Computed values

Formula  Symmetry  Case  Theory  Remark  Result  experiment
PbSb2Te4  -  free-standing 2D crystal  HSE06  -  calculated minimum direct band gap 1.340 eV  -
Hf2SSe3  P-3m1, No. 164  P-3m1-ordered, unlike-pair fraction 12%  PBE+D3(BJ)  -  relative energy E_rel (reference: P3m1 ordering) 2.510 meV per atom  -
Zn5SeTe4  Imm2, No. 44  (001) in-plane biaxial strain of +1.5%  Stillinger-Weber (force field)  -  volume 27.6 Å³/atom  -
PtZrTiS6  -  free-standing 2D crystal, in-plane strain: +0.75%, biaxial  RPBE  -  harmonic average of the effective mass of holes over crystal directions 0.435 mₑ  -
Zr2Si3C5  R3m, No. 160  -  PET-OMat-S (machine-learned potential)  -  formation enthalpy -0.06 eV/atom  -
monoclinic cobalt monogermanide  -  sheared by +3% between the [010] and [100] axes  PBEsol  -  ⟨d_NN⟩ 2.355 angstrom; distance from cobalt to the closest atom in its first coordination shell 2.332 angstrom; maximum first-shell bond length around cobalt 2.695 angstrom  -
MnSbSe2I  C2/m, No. 12  magnetic ordering: ferromagnetic  HSE06  -  calculated VBM–CBM gap 1.56 eV  -
Ti10Ge5Si  Amm2, No. 38  (100) in-plane biaxial strain of +2%  PBEsol  -  cell parameter a 5.100 angstrom; cell parameter along the b axis 13.20 angstrom; lattice parameter c 7.639 angstrom; mass density 5.616 g/cc; ⟨d_NN⟩ 2.586 angstrom; distance from titanium to the closest atom in its first coordination shell 2.539 angstrom  -
Pt2Si (diplatinum silicide)  P63/mmc, No. 194  under 10 GPa  PBE  doubtful  lattice parameter c 6.017 angstrom  -
Si3Ge3N8  P-6, No. 174  -  LDA  doubtful  harmonic average of the effective mass of holes over crystal directions 1.628 mₑ  -
InGaAlN3  Cc  -1.2% biaxial strain in the (100) plane  PBEsol  -  volume 12.0 Å³/atom  -
Zn2Cd3Sn3O8  P4mm, No. 99  under 2 GPa  r2SCAN+rVV10  -  near-Fermi-level density of states (DOS, window half-width ≈ 0.4 eV) 0.210 states/eV per atom  -
TaMoCN  R3m  -  PBE  -  volume 10.9 Å³/atom  -
AlIn3Sb4  P-43m, No. 215  -  r2SCANh  -  calculated VBM–CBM gap 0.75 eV  -
wurtzite cadmium selenide  P63mc, No. 186  -  PBEsol  -  cell parameter a 4.296 angstrom; lattice parameter c 7.013 angstrom; mass density 5.672 g/cc; ⟨d_NN⟩ 2.629 angstrom; distance from cadmium to the closest atom in its first coordination shell 2.629 angstrom; maximum first-shell bond length around cadmium 2.634 angstrom  a = 6.05 Å, density = 5.74 g/cm³ (300 K)
TaVC2  P-6m2, No. 187  under 3 GPa  PBE  -  volume 10.0 Å³/atom  -
Ga5AlAs6  P3m1, No. 156  uniaxial strain ∥ [1-100]: -0.8%  GFN1-xTB (tight binding)  -  strain energy per atom 0.275 meV per atom; σ_uniaxial (tensile > 0) -0.480 GPa  -
In3GaSe3S  P3m1, No. 156  -  PBE+D3(BJ)  -  harmonic average of the effective mass of holes over crystal directions 0.161 mₑ  -
Cd2SnGeO6  R3, No. 146  -  PBEsol  -  volume 11.4 Å³/atom  -
AsP  Cmc21, No. 36  -  HSE06@PBE  doubtful: the gap is so narrow that the bands may be crossed or inverted  calculated VBM–CBM gap 0.12 eV  P0.5As0.5 (alloy, Cmce): band gap = 0.26 eV (absorption edge from polarised infrared reflection)
wurtzite MgO  P63mc  +1% biaxial strain in the (10-10) plane  PBE  -  calculated VBM–CBM gap 3.39 eV  unstrained MgO (Fm-3m): band gap = 7.67 eV (ground-state structure, not zinc-blende; at Γ)
LuCoMnO4  R3m  -  PET-OMat-S (machine-learned potential)  without LO-TO splitting  highest Γ-point phonon frequency 664 cm^-1  -
CSi9  Imm2, No. 44  -  PET-OMAD-S (machine-learned potential)  without LO-TO splitting  highest Γ-point phonon frequency 719 cm^-1  -
Ga3AlN2Sb2  Cm  -  PBEsol  -  formation enthalpy -0.05 eV/atom  -